compound; symmetry; case; method; remark; result; expt.
rhombohedral lanthanum ferrite; -; -; HSE; -; mean atomic volume 12 Å3/atom; LaFeO3 (Pnma): volume 12.14 Å³/atom (275 K, diffraction)
GdBi7In8S24; Cm, No. 8; -; r2SCAN+rVV10; the magnetic order is undecided; net magnetization 0.2 μB per atom; -
chalcopyrite zinc tin nitride; -; -; HSE; -; calculated energy band gap 1.2 eV; -
Pb5Zr12N8(0001); P-6m2, No. 187; -; r²SCAN; -; E_vac − EF 4.7 eV; -
NaLi4Mg4Zn5BeAl5Te20; P1, No. 1; -; the study of doping limits (r2SCAN, against HSE06's band edges); -; "n-type dopability limit below the conduction-band minimum (CBM) 1.28 eV; p-type Fermi-level pinning energy above the valence-band maximum 1.07 eV; minimum of the electron and hole doping limits 1.07 eV"; -
BeThN2; Pnma, No. 62; -; r2SCANh; -; calculated energy band gap 2.4 eV; -
Tb6Zr6N11; C2/m; -; r²SCAN; -; "theoretical density 8.53 g cm⁻³; formation energy with respect to competing phases 24 meV/atom; DOS(EF) 0.19 per eV per atom"; -
Ru2RhGe3(310); P212121, No. 19; -; r²SCAN; -; E_vac − EF 5.0 eV; -
Y4Mg3Si2; P2/m, No. 10; -; r²SCAN; -; net magnetization 0.0 μB per atom; -
Ti4Si2N3; P63/mmc, No. 194; -; r²SCAN; -; "shear modulus 130 GPa; tensile modulus 324 GPa"; -
W2Os3Ir3(001); P21/m, No. 11; -; RPBE; on (001), next to Os and W; final-state energy EFS for N2 dissociation (adjacent fragments, RPBE) 0.89 eV; -
Y3CuSiS7; P63, No. 173; -; r²SCAN; -; incompressibility 73 GPa; -
Mg6Zn7InTe7Se7; P1, No. 1; -; HSEsol; -; enthalpy of formation -0.9 eV/atom; -
LuNi(001); Pnma, No. 62; no spin; r²SCAN; -; E_vac − EF 3.2 eV; -
wolframite-type magnesium tungstate(010); P2/c, No. 13; -; r²SCAN; -; E_vac − E_VBM 7.3 eV; -
BaIn2GeN4; I-42m, No. 121; -; HSE; -; "calculated smallest direct band-gap energy Eg,dir 1.02 eV; calculated fundamental gap including spin–orbit effects 0.91 eV"; -